Simulation summary

According to rVV10, ordered AlAs0.5Sb0.5 (P-4m2, No. 115) has an electron effective mass of 0.12 m0. At the TPSS level, a sheet of InS (+1.5% uniaxial strain in its plane, at right angles to a shortest lattice vector) shows an electron effective mass of 0.25 m0. According to LAK, Al2InGaO6 (R3) (at 4 GPa) (remark: doubtful: the cell isn't fully relaxed) has an electron effective mass of 0.32 m0. At the revPBE+D3(BJ) level, AlN (under biaxial strain of +1% in the (10-10) plane) shows an electron effective mass of 0.32 m0. According to PBEsol+U, ordered Ta0.5Nb0.5AsO5 (Pm, No. 6) has an electron effective mass of 0.37 m0. At the PBE+D3(BJ) level, Sn2PtS5Se (P3m1) shows an electron effective mass of 0.38 m0. At the revPBE level, MgNb2O6 (P2/c, No. 13) shows an electron effective mass of 4.37 m0. At the WC level, a two-dimensional crystal of PbHgSe2 (biaxial in-plane strain ε = -1.5%) shows an electron effective mass of 0.07 m0. According to PBEsol, Al3P2As (P3m1, No. 156) has an electron effective mass of 0.32 m0. At the LDA level, Hf3ZrS5Se3 (Pm) (+4.5% uniaxial strain along [100]) shows an electron effective mass of 0.45 m0. According to LDA, ordered Sc0.5In0.5N (R-3m, No. 166) has an electron effective mass of 0.70 m0. According to rSCAN, ordered GaP0.25As0.75 (Cm, No. 8) has an electron effective mass of 0.07 m0. When GaP0.25As0.75 (alloy, F-43m) is measured, the electron mass is 0.15 m_e (5.7e+18 carriers per cm³, 300 K, n-type, reflectivity and Faraday rotation). According to PBE+D3(BJ), demicheleite-(Cl) (BiSCl) (under biaxial strain of +1% in the (001) plane) has an electron effective mass of 0.54 m0. At the r2SCAN+D3(BJ) level, B4N3P (R-3m) shows an electron effective mass of 0.70 m0. According to LDA, paraelectric SbSI (+1.2% uniaxial deformation along [010]) has an electron effective mass of 0.29 m0. According to PBE, K6Si2O7 (P21/c, No. 14) (under biaxial strain of +1.5% in the (100) plane) has an electron effective mass of 0.47 m0. At the GFN1-xTB (tight binding) level, W2Mo2SSe7 (Pm) (+1.5% biaxial strain in the (001) plane) (remark: doubtful: it relaxed to a cell whose proportions differ from the given one's by over 8%) shows an electron effective mass of 1.01 m0. At the PBE+D3(BJ) level, Hf2ZrS6 (C2/m, No. 12) (biaxially strained by +3% in the (001) plane, cell otherwise fixed) (remark: doubtful) shows an electron effective mass of 0.77 m0. At the LAK level, ScInAl2N4 (P2/m) (remark: doubtful) shows an electron effective mass of 0.62 m0. At the PBE level, ScGa2AlO6 (Cm) shows an electron effective mass of 0.35 m0. According to r2SCAN, ScGa2AlS6 (R3, No. 146) has an electron effective mass of 0.56 m0. At the PBEsol level, Sc2GeHfO7 (Cm) shows an electron effective mass of 1.51 m0. At the rev-vdW-DF2 level, α-Hg2MoO4 (C2/c) (+2.4% uniaxial strain along [001], other dimensions held) shows an electron effective mass of 0.55 m0. According to PBEsol+D3(BJ), Mg6ZnS7 (R-3m, No. 166) has an electron effective mass of 0.40 m0. According to r2SCAN, ordered Cd0.8Hg0.2Se (P63mc, No. 186) has an electron effective mass of 0.06 m0. At the PBEsol level, gamma-Na2Si2O5 (I41/a, No. 88) shows an electron effective mass of 0.52 m0. According to LDA, CdSe5 (Pmn21) has an electron effective mass of 0.64 m0. According to GLLB-SC, ordered GaP0.5As0.5 (Cm, No. 8) (under biaxial strain of -1% in the (100) plane) has an electron effective mass of 0.18 m0. According to PBE+D3(BJ), beta-BiI (+0.5% uniaxial deformation along [100]) has an electron effective mass of 0.16 m0. When BiI (C2/m) is measured, the electron mass is 0.15 m_e (2.6e+18 carriers per cm³, in the basal plane, Shubnikov-de Haas cyclotron mass). According to RPBE, ordered ScIn0.5Al0.5O3 (R3, No. 146) has an electron effective mass of 0.46 m0. At the PBEsol level, ordered Rb0.5K0.5H2N (Pm, No. 6) shows an electron effective mass of 0.40 m0. According to PBE, InCu7O4 (C2/m) (+2.4% biaxial strain in the (001) plane) (remark: doubtful) has an electron effective mass of 0.30 m0.